DFT results

As measured, undoped GaP (zincblende, F-43m) has a band gap of 2.27 eV (300 K). The Cl$_{\mathrm{P}}$ defect in zincblende GaP (site fraction 1/16) was studied in hybrid DFT (HSE06), where its computed largest E$_{g}$ near the Fermi energy equals 1.704 eV and its computed energy gap between occupied and unoccupied states equals 0.000 eV.

Within DFT-LDA, a neutral Se interstitial in Ag3VSe4 (P-43m) (32-atom cell) is found to have a computed largest E$_{g}$ near the Fermi energy of 0.290 eV and a computed energy gap between occupied and unoccupied states of 0.290 eV.

Within DFT (r2SCAN), Si substituting for N (site 2 of 2) in beta-Ge3N4 (P63/m) (1 in 16) is found to have a computed largest E$_{g}$ near the Fermi energy of 2.166 eV and a computed energy gap between occupied and unoccupied states of 0.000 eV.

Sb substituting for Te in W3MoSe6Te2 (Pmm2) (1 in 4) was studied in rev-vdW-DF2 (remark: doubtful: the cell isn't fully relaxed), where its computed largest E$_{g}$ near the Fermi energy equals 0.430 eV and its computed energy gap between occupied and unoccupied states equals 0.000 eV.

Bi substituting for Cd in MgCdSeTe (R3m) (1 in 16) was studied in WC (remark: doubtful: the moment doesn't fit the electron count, so bands are partly filled on this k-mesh), where its computed largest E$_{g}$ near the Fermi energy equals 1.023 eV and its computed energy gap between occupied and unoccupied states equals 0.000 eV.

Within DD-r2SCANH, S substituting for O in BaSrCa2Sb2O (I4mm) (1 in 5) is found to have a computed largest E$_{g}$ near the Fermi energy of 1.595 eV and a computed energy gap between occupied and unoccupied states of 1.595 eV.

Experimentally, undoped MoO3 (orthorhombic alpha-MoO3, Pnma) has a band gap of 3.2 eV. The In$_{\mathrm{Mo}}$ defect in MoO$_{3}$-II (No. 11) (site fraction 1/8) was studied in hybrid DFT (HSE06), where its computed largest E$_{g}$ near the Fermi energy equals 2.160 eV, its computed energy gap between occupied and unoccupied states equals 2.160 eV, its total magnetic moment per cell equals 3 μ_B and its largest atomic spin magnetic moment equals 1.605 μ_B.

Within DFT (r2SCAN), the neutral P$_{\mathrm{Al}}$ defect (next to 3 As and 1 P) in Al$_{6}$PAs$_{5}$ (No. 21) (48-atom host supercell) is found to have a computed largest E$_{g}$ near the Fermi energy of 1.057 eV and a computed energy gap between occupied and unoccupied states of 0.481 eV.

The As$_{\mathrm{S}}$ defect in MgAg$_{2}$TiS$_{4}$ (No. 82) (site fraction 1/16) was studied in TASK, where its computed largest E$_{g}$ near the Fermi energy equals 0.928 eV and its computed energy gap between occupied and unoccupied states equals 0.481 eV.

Ga$_{8}$PAs$_{7}$ (No. 42) was studied in hybrid DFT (HSE06), where its computed largest E$_{g}$ near the Fermi energy equals 1.534 eV and its computed energy gap between occupied and unoccupied states equals 1.534 eV.

Within hybrid DFT (HSE06), a freestanding sheet of Hf$_{3}$S$_{3}$Se$_{2}$Te is found to have a computed largest E$_{g}$ near the Fermi energy of 0.756 eV and a computed energy gap between occupied and unoccupied states of 0.756 eV.

The Cl$_{\mathrm{O}}$ defect (next to 4 Mg and 2 Ni) in MgNiO$_{2}$ (No. 47) (site fraction 1/24) was studied in hybrid DFT (HSE06) (remark: doubtful), where its computed largest E$_{g}$ near the Fermi energy equals 0.934 eV.

Within PBE0, the O$_{\mathrm{S}}$ defect in Cs$_{2}$SeS$_{2}$ (No. 36) (site fraction 1/12) is found to have a computed largest E$_{g}$ near the Fermi energy of 2.759 eV and a computed energy gap between occupied and unoccupied states of 2.759 eV.

Ba$_{4}$Mg$_{2}$AsO$_{5}$ (No. 1) (far configuration) was studied in HISS, where its computed largest E$_{g}$ near the Fermi energy equals 2.415 eV and its computed energy gap between occupied and unoccupied states equals 2.415 eV.

The neutral Ga$_{\mathrm{In}}$ defect (site 1 of 2) in In$_{2}$Ga$_{3}$Al$_{3}$Sb$_{8}$ (No. 1) (32-atom host supercell) was studied in hybrid DFT (HSE06), where its computed largest E$_{g}$ near the Fermi energy equals 0.766 eV and its computed energy gap between occupied and unoccupied states equals 0.766 eV.

The Ga$_{\mathrm{Ge}}$ defect (site 3 of 3) in K$_{2}$Cu$_{3}$Ge$_{5}$O$_{14}$ (No. 2) (site fraction 1/5) was studied in hybrid DFT (HSE06) (remark: doubtful), where its computed largest E$_{g}$ near the Fermi energy equals 1.653 eV.